First-principles data

1. As2Ga3N (space group P3m1): DFT (LDA) V/N 18.4 Å^3/atom
2. Cd4ZnS4Se (space group R3m), +1.2% biaxial strain in the (0001) plane: DFT-PBEsol V/N 24.5 Å^3/atom
3. ZrTiMo2N2 (space group Pm): DFT (r2SCAN) V/N 12.9 Å^3/atom
4. NiSn2YZn (space group I-4m2): hybrid DFT (HSE06) V/N 20.5 Å^3/atom
5. Hf5O6Zr (space group P-6): HISS V/N 12.4 Å^3/atom
6. AgAsCu2S4 (space group Pmn2_1): DFT (r2SCAN) V/N 19.5 Å^3/atom
7. LiTaIrAl (space group F-43m), at 4 GPa: DFT (LDA) V/N 13.6 Å^3/atom
8. Ag4InS8Y3 (space group C2/m): DFT-PBEsol V/N 25.6 Å^3/atom
9. ZnNiSb2 (space group P-3m1): vdW-DF-C09 V/N 19.7 Å^3/atom
10. TeO3 (space group R-3c): DFT-PBEsol V/N 11.7 Å^3/atom [measured: volume 11.35 Å³/atom (diffraction)]
11. Se6Sn5 (space group C2/m): GAM (remark: doubtful: it relaxed to a cell whose proportions differ from the given one's by over 8%) V/N 33.9 Å^3/atom
12. H5KRb4 (space group R-3m): r²SCAN+SOC V/N 26.1 Å^3/atom
13. ZrS3 (zirconium trisulfide) (space group P2_1/m), -3% strain applied along the [010] axis: PET-OMat-S+D3(BJ) (machine-learned potential) V/N 19.8 Å^3/atom
14. In2GaSb3 (space group P3m1): DFT (LDA) V/N 32.0 Å^3/atom
15. Cd4MnSe2Te3 (space group Imm2): r²SCAN+rVV10 (remark: not the ground state) V/N 31.4 Å^3/atom
16. Se5Te3W4 (space group P3m1): r²SCAN+rVV10 V/N 22.4 Å^3/atom
17. NbP2Ta (space group Pmm2), ε_biax = -0.75% in the (010) plane: DFT-PBEsol V/N 15.4 Å^3/atom
18. γ-germanium telluride, ε_biax = +1% in the (001) plane: r²SCAN+rVV10 V/N 27.5 Å^3/atom [measured: unstrained GeTe (Fm-3m): volume 27.16 Å³/atom (diffraction)]
19. HfO4W (space group I4_1md): DFT-PBEsol V/N 11.8 Å^3/atom
20. ScPtCuIn (space group F-43m): HSE12 V/N 17.0 Å^3/atom
21. TiAlSb (space group P4/nmm): hybrid DFT (HSE06) V/N 19.2 Å^3/atom
22. PdTi8 (space group I4/mmm): hybrid DFT (HSE06) V/N 16.6 Å^3/atom
23. Al2GaInN4 (space group Amm2): DFT-PBEsol V/N 11.9 Å^3/atom
24. In2Al4P3Sb3 (space group P3m1), -1% biaxial strain in the (11-20) plane: DFT (r2SCAN) V/N 26.2 Å^3/atom